Simulation summary

EAM (force field) predicts that TiCo2Ni (P4/mmm, no. 123) (remark: without LO-TO splitting) has a top optical phonon of 332 cm⁻¹.

LAK gives CaMgLaGa (F-43m) a density of states within about 0.2 eV of the Fermi level of 0.476 states/eV per atom and a mean Fermi velocity of 4.314 10⁵ m/s.

LDA predicts that cubic spinel MgV2O4 (+1.6% uniaxial strain along [001]) (remark: not the ground state) has a theoretical band gap of 0.0 eV.

PET-OMAD-S (machine-learned potential) gives Ti4TaV3C4 (R3m) (remark: doubtful: the cell is unstable against strain in DFT) a bulk modulus of 169 GPa.

SCAN+rVV10 predicts that PdSnSeS2 (C2/m, no. 12) has a hole mass (harmonic mean over directions) of 0.986 m_e.

vdW-DF gives Cs2PoI6 (I4/m, no. 87) a volume of 52 Å³ per atom. In experiments on Cs2PoI6 (Fm-3m), the volume is 45.52 Å³/atom (diffraction).

SG4 predicts that PtAlSi (F-43m) has a lowest optical phonon at the zone centre (negative if imaginary) of 251.2 cm⁻¹.

HSE06 gives smithsonite (ZnCO3) a theoretical band gap of 5.8 eV.

r2SCAN+D3(BJ) predicts that BeGaAlSe4 (I-4, no. 82) (remark: without LO-TO splitting) has a top optical phonon of 488 cm⁻¹.

r2SCAN gives VNi8 (I4/mmm, no. 139) (remark: without LO-TO splitting) a top optical phonon of 285 cm⁻¹.

HSE06 predicts that Ni3In (Pm-3m, no. 221) (+2.4% uniaxial strain along [001]) has a volume of 13 Å³ per atom.

PBEsol predicts that RbLi2As (R-3m, no. 166) has a volume of 25 Å³ per atom.